DFT results

At the DFT-PBEsol level, a Sb-for-Se substitution (SbSe) in ordered ZnSe0.5Te0.5 (space group R3m, no. 160) (1-in-7 replacement) (remark: doubtful: the moment doesn't fit the electron count, so bands are partly filled on this k-mesh) shows a calculated largest E_g near the Fermi energy of 0.729 eV and a calculated ε(lowest unoccupied) − ε(highest occupied) of 0.000 eV. In experiments on undoped ZnSe0.5Te0.5 (alloy, F-43m), the band gap is 2.12 eV.
At the PBE+D4 level, a neutral S vacancy (VS) in ordered Mg0.5Cd0.5S (space group R-3m, no. 166) (cell size N_atoms = 28) shows a calculated largest E_g near the Fermi energy of 1.413 eV and a calculated ε(lowest unoccupied) − ε(highest occupied) of 1.413 eV.
According to HSEsol, neutral Sn on the Ge site (SnGe) in ordered Sn0.25Si0.25Ge0.5 (space group P-4m2, no. 115) (cell size N_atoms = 32) has a calculated largest E_g near the Fermi energy of 0.462 eV and a calculated ε(lowest unoccupied) − ε(highest occupied) of 0.462 eV.
At the DFT-PBEsol level, B substituting for C (site 3 of 8) in SnSi7C8 (space group Cm) (1 in 16) shows a calculated largest E_g near the Fermi energy of 1.558 eV and a calculated ε(lowest unoccupied) − ε(highest occupied) of 0.000 eV.
According to mBJ, a P-for-O substitution (PO) (4-fold site) in InAlO3 (indium aluminum oxide) (space group P63/mmc, no. 194) (1-in-18 replacement) has a calculated largest E_g near the Fermi energy of 2.308 eV and a calculated ε(lowest unoccupied) − ε(highest occupied) of 0.000 eV.
At the hybrid DFT (HSE06) level, Li2NiW2O8 (space group P-1) shows a calculated largest E_g near the Fermi energy of 3.954 eV, a calculated ε(lowest unoccupied) − ε(highest occupied) of 3.954 eV and a largest single-site spin moment (m_max) of 1.744 μB. Experiment gives Li2NiW2O8 (P-1) an ordered moment of 1.8 μB (triclinic, for Ni, 1.5 K, neutron powder diffraction).
According to r2SCAN+rVV10, Hf1 S1 Se1 (space group Cm, no. 8) has a calculated largest E_g near the Fermi energy of 0.830 eV and a calculated ε(lowest unoccupied) − ε(highest occupied) of 0.830 eV.
At the HSE06@PBE level, a neutral Te vacancy (VTe) (site 2 of 4) in ordered W0.25Mo0.75Te2 (space group P-6m2, no. 187) (cell size N_atoms = 36) shows a calculated largest E_g near the Fermi energy of 0.946 eV, a calculated ε(lowest unoccupied) − ε(highest occupied) of 0.946 eV, a net μ_spin per cell of 2 μB and a largest single-site spin moment (m_max) of 0.507 μB.
At the HSE06@PBE level, MgCdZn2O4 (space group Pm) shows a calculated largest E_g near the Fermi energy of 2.441 eV and a calculated ε(lowest unoccupied) − ε(highest occupied) of 2.441 eV.
At the HSEsol level, Ge1 Mg2 O6 Ti1 (space group R3, no. 146) shows a calculated largest E_g near the Fermi energy of 4.985 eV and a calculated ε(lowest unoccupied) − ε(highest occupied) of 4.985 eV.
According to PBE+D3(BJ), a Ge-for-Al substitution (GeAl) (site 1 of 3) in ordered In0.5Al1.5O3 (space group R3, no. 146) (1-in-12 replacement) has a calculated largest E_g near the Fermi energy of 3.195 eV and a calculated ε(lowest unoccupied) − ε(highest occupied) of 0.000 eV.
According to HSE06@PBE, 6H-zinc sulphide (space group P63mc, no. 186) has a calculated largest E_g near the Fermi energy of 3.196 eV and a calculated ε(lowest unoccupied) − ε(highest occupied) of 3.196 eV. Experimentally, it has a band gap of 3.84 eV (6H).
According to vdW-DF-C09, a neutral Se vacancy (VSe) in Al1 S1 Se1 Tl1 (space group R3m, no. 160) (cell size N_atoms = 28) has a calculated largest E_g near the Fermi energy of 0.279 eV and a calculated ε(lowest unoccupied) − ε(highest occupied) of 0.000 eV.
At the DFT (r2SCAN) level, ordered Sn0.25Ge0.25Si0.5O2 (space group Immm, no. 71) shows a calculated largest E_g near the Fermi energy of 3.343 eV and a calculated ε(lowest unoccupied) − ε(highest occupied) of 3.343 eV.
According to rVV10, ordered Sn0.2Ge0.8S0.2Te0.8 (space group Cm, no. 8) has a calculated largest E_g near the Fermi energy of 0.668 eV and a calculated ε(lowest unoccupied) − ε(highest occupied) of 0.668 eV.
At the PBE0@PBE level, rock-salt CdS (space group Fm-3m) shows a calculated largest E_g near the Fermi energy of 1.804 eV and a calculated ε(lowest unoccupied) − ε(highest occupied) of 1.804 eV. In experiments on CdS (wurtzite, P63mc), the band gap is 2.45 eV (direct).
At the PBEsol+D3(BJ) level, a neutral N vacancy (VN) (next to 2 Ge, 1 Si and 1 Sn) in ordered Ge1.5SnSi0.5N4 (space group R-3m, no. 166) (cell size N_atoms = 28) shows a calculated largest E_g near the Fermi energy of 1.445 eV and a calculated ε(lowest unoccupied) − ε(highest occupied) of 0.000 eV.
According to PBE+D3(BJ), a neutral Zn interstitial in MgZnO2 (space group Pmn21) (32-atom cell) has a calculated largest E_g near the Fermi energy of 1.343 eV and a calculated ε(lowest unoccupied) − ε(highest occupied) of 1.343 eV. Measurements on Mg0.5Zn0.5O (alloy) find a band gap of 4.5 eV (film).
At the hybrid DFT (HSE06) level, Se substituting for As in zinc-blende AlAs (space group F-43m) (1 in 16) shows a calculated largest E_g near the Fermi energy of 1.968 eV and a calculated ε(lowest unoccupied) − ε(highest occupied) of 0.000 eV. When undoped AlAs (F-43m) is measured, the band gap is 2.16 eV (298 K).
According to HSE06@PBE, a neutral native S interstitial (S_{i}) in ordered ZnTe0.75S0.25 (space group P-43m, no. 215) (cell size N_atoms = 32) has a calculated largest E_g near the Fermi energy of 2.200 eV and a calculated ε(lowest unoccupied) − ε(highest occupied) of 2.200 eV.
According to hybrid DFT (HSE06), lithium zirconium nitride (Li2ZrN2) (space group P-3m1, no. 164) has a calculated largest E_g near the Fermi energy of 2.752 eV and a calculated ε(lowest unoccupied) − ε(highest occupied) of 2.752 eV.
According to PBE+D3(BJ), InGaSSe (space group R3m) has a calculated largest E_g near the Fermi energy of 0.572 eV and a calculated ε(lowest unoccupied) − ε(highest occupied) of 0.572 eV.
According to hybrid DFT (HSE06), a Mn-for-Zn substitution (MnZn) in ordered Cd0.5Zn0.5S0.5Se0.5 (space group Pmm2, no. 25) (+0.75% biaxial strain in the (100) plane ({100} in the parent tetragonal cell), 1/8 doping) has a calculated largest E_g near the Fermi energy of 1.927 eV, a calculated ε(lowest unoccupied) − ε(highest occupied) of 1.927 eV, a net μ_spin per cell of 5 μB and a largest single-site spin moment (m_max) of 4.259 μB. In the lab, Cd0.5Zn0.5S0.5Se0.5 (wurtzite, P63mc) shows a band gap of 2.43 eV (film, 300 K, optical transmission).
At the HSE03 level, a neutral native Zr interstitial (Zr_{i}) in zirconium disulfide (ZrS2) (space group P21/c, no. 14) (cell size N_atoms = 24) shows a calculated largest E_g near the Fermi energy of 0.395 eV and a calculated ε(lowest unoccupied) − ε(highest occupied) of 0.000 eV. In the lab, undoped ZrS2 (P-3m1) shows a band gap of 1.82 eV.